Computed values

Compound & Space group & System & Theory & Remark & Result & measured \\
\hline
Ir$_{4}$CoAl$_{5}$ & P4/mmm, No. 123 & +1.2% biaxial strain in the (001) plane & r2SCAN & - & strain perpendicular to the (001) plane -0.879 % & - \\
ZrSb$_{2}$O$_{6}$F$_{2}$ & P-3m1, No. 164 & - & rev-vdW-DF2 & - & volume 15 Å3/atom & - \\
MgCd2HgS4 & I-42m & +1.6% uniaxial strain along [100] & revTPSS & - & onset energy of strong light absorption (abs. coeff. 10/μm) 2.747 eV; optical reflectance for 589 nm light 20.92 %; RI at 589 nm 2.657; imaginary part of the refractive index at 589 nm 0.257; RI at 193 nm 2.164; imaginary part of the refractive index at 193 nm 1.597 & - \\
C4H5N3O5 & P-1 & - & r2SCAN+D4 & doubtful & electron effective mass m* 4.86 m0 & - \\
Rb$_{3}$NbO$_{4}$ & I-42m, No. 121 & +3% biaxial strain in the (100) plane & r2SCAN & - & theoretical E$_{gap}$ 3.7 eV & - \\
NbAl$_{2}$ & P6$_{4}$22, No. 181 & on the lattice of WAl2 & PBEsol & - & DOS near E$_{F}$ (about ±0.2 eV) 0.814 states/eV per atom & - \\
Rh$_{7}$Ni$_{5}$ & Pmm2, No. 25 & - & N12 & - & magnetic moment 0.3 μB per atom & - \\
Pd$_{2}$PTe$_{3}$ & P-3m1, No. 164 & - & MACE-MPA-0 (machine-learned potential) & - & volume 24 Å3/atom & - \\
Pb$_{3}$GeS$_{2}$Se$_{2}$ & Cmmm, No. 65 & - & RPA@r2SCAN & - & E$_{form}$ -0.5 eV/atom & - \\
tetragonal perovskite BaTiO$_{3}$ & - & -1.2% uniaxial strain along [110] & LDA & - & volume 12 Å3/atom & unstrained BaTiO3 (P4mm): volume 12.85 Å³/atom (diffraction) \\
Pb3Mg2S5 & I4/mmm & - & HISS+SOC & - & theoretical minimum direct band gap 0.724 eV & - \\
Al$_{2}$SSe$_{2}$ & I4$_{1}$md, No. 109 & at 1 GPa & r2SCAN & - & theoretical E$_{gap}$ 3.1 eV & - \\